Calculated properties

| compound | symmetry | case | method | remark | ionization potential [eV] | experiment |
|---|---|---|---|---|---|---|
| MoSTe | R3m | sheet, 2 layers | LDA | doubtful | 6.10 | - |
| Br2 F2 Li1 Sb1(100) slab | Pmn21 | 3.9 Å thick film | PBEsol | - | 6.79 | - |
| S1 Se1 W1 | - | two-dimensional structure | PBE | doubtful | 5.80 | - |
| ordered Cd0.4Hg0.2Zn0.4S(11-20) slab | R3m | 8.1 Å thick film | PBE | - | 5.95 | - |
| HgTe | F-43m | (110) surface, 13.8 Å film | PBEsol | - | 4.83 | HgTe (F-43m): ionisation energy 5.5 eV (photoelectric threshold) |
| Ag2 Cl5 Na3(010) slab | Immm | 5.5 Å thick film | r2SCAN | - | 5.68 | - |
| cadmium(II) chloride (CdCl2) | R-3m | two-dimensional structure, 3 ML | HSE06@PBE | - | 8.94 | - |
| fluorite-type strontium dichloride(110) slab | - | 7.3 Å thick film | r2SCAN | - | 6.26 | - |
| Bi1 S2 Sb1 Se1 | - | two-dimensional structure | HSE06@PBE | - | 6.11 | - |
| Al1 Ga1 N1 P1(11-20) slab | P3m1 | 5.2 Å thick film | RPBE | - | 5.27 | - |
| 3R-MoSSe | R3m | sheet, 1 layer | PBE+D3(BJ) | doubtful | 5.97 | - |
| InP | - | (110) film, about 8 Å thick, with Sb for the outermost P | PBEsol | - | 4.25 | - |
| aluminium arsenide (AlAs) | - | slab cut parallel to the (110) plane, ≈14 Å thick, As → N substitution at the outermost As sites | r2SCAN | - | 4.74 | - |
| zinc-blende SiGe | F-43m | (110) surface, 9.8 Å film, hydrogen-capped | r2SCAN | - | 4.67 | - |
| bismuth oxyselenide (Bi2O2Se) | I4/mmm | (101) facet, 3.7 Å thick film | PBEsol | - | 5.14 | Bi2O2Se (I4/mmm): ionisation energy 5.1 eV (n-type, valence band level) |
| Li2TiF6 | P42/mnm | (001) surface, 18.1 Å film | r2SCAN+D3(BJ)-ATM | - | 8.79 | - |
| BNbO4 | I41/amd | (110) surface, 6.7 Å film | PBE | - | 7.84 | - |
| theta-aluminium oxide(100) slab | - | 17.4 Å thick film | PBE0@PBE | - | 8.60 | - |
| ordered Al0.5Ga0.5As(100) slab | P-4m2 | 14.3 Å thick film | HSE06@PBE | - | 5.48 | - |
| tetradymite-type Sb2SeTe2 | R-3m | two-dimensional structure, layer count 1 | rVV10 | - | 5.18 | - |
| zinc-blende gallium(III) phosphide(110) slab | F-43m | 11.5 Å thick film | PBE | - | 5.36 | ionisation energy 6.01 eV ((110) face) |
| Ga6Se3Te2S | - | sheet | PW91 | doubtful | 5.70 | - |
| O4 Ti1 W1(100) slab | Imm2 | 8.0 Å thick film | PBE | - | 3.65 | - |
| Ga1 Nb1 S2 Se2 | Pm | two-dimensional structure, layer count 1 | r2SCAN+rVV10 | doubtful | 5.66 | - |
| ordered In0.5Ga0.5As0.5Sb0.5(11-20) slab | R3m | 8.5 Å thick film | LDA | - | 4.94 | - |
| Cd1 Hg1 Te3 Zn1 | - | slab cut parallel to the (010) plane, t_film ≈ 9 Å, surface ∥ parent {100}_tet, S replacing the outermost Te | PBE | - | 5.45 | - |
| Al1 As6 Ga3 In2(10-10) slab | P31m | 18.4 Å thick film | HSE06@PBE | - | 5.21 | - |
| Al1 Ga2 S1 Se2 | - | two-dimensional structure | PBE | - | 5.96 | - |
| Ge1 O4 Ti1(001) slab | I41/a | 7.7 Å thick film | HSE06 | - | 8.77 | - |
| As3 Ga1 In2(11-20) slab | P3m1 | 8.6 Å thick film | r2SCAN+D3(BJ) | - | 5.20 | - |
| S1 Te8(100) slab | C2 | 3.7 Å thick film | PBE | - | 4.70 | - |
| O4 Sb1 V1(100) slab | I-4m2 | 3.9 Å thick film | r2SCAN | - | 7.03 | - |